Calculated properties

r2SCAN predicts that Pd2Co3Pt2Ni [I-4m2] (+1.5% (100) biaxial strain) has an atomic volume of 13.3 Å³/atom.

r2SCAN-L predicts that Ga3Al3N4P2 [P3m1] has an atomic volume of 13.6 Å³/atom.

PBEsol gives Ni2CoGaO6 [R3] (+2% (0001) biaxial strain) an atomic volume of 9.1 Å³/atom.

EAM (force field) predicts that ZrPt5Cu2 [I4/mmm] has an atomic volume of 14.9 Å³/atom.

r2SCAN predicts that rutile-type RuO2 (+1% (110) biaxial strain) has an atomic volume of 10.6 Å³/atom. Experiment gives unstrained RuO2 (P42/mnm) a volume of 10.45 Å³/atom (diffraction).

PET-OMat-S (machine-learned potential) gives Fe3B [I-42m] (+1.5% (001) biaxial strain) an atomic volume of 9.8 Å³/atom.

MACE-MPA-0 (machine-learned potential) predicts that V6GaIr [Pm-3] has an atomic volume of 13.6 Å³/atom.

MACE-MPA-0 (machine-learned potential) gives Cu3P2 [P4_2/nmc] an atomic volume of 15.9 Å³/atom.

optB86b-vdW gives Pd4Ag2AlZn [P4/mmm] an atomic volume of 15.0 Å³/atom.

GAM predicts that MgHgPb2As4 [I-4] has an atomic volume of 32.5 Å³/atom.

r2SCAN+D3(BJ) gives Hf2Sn3S4Se6 [P3m1] an atomic volume of 24.6 Å³/atom.

PBEsol predicts that Sc4Si2N [I4/mmm] has an atomic volume of 17.6 Å³/atom.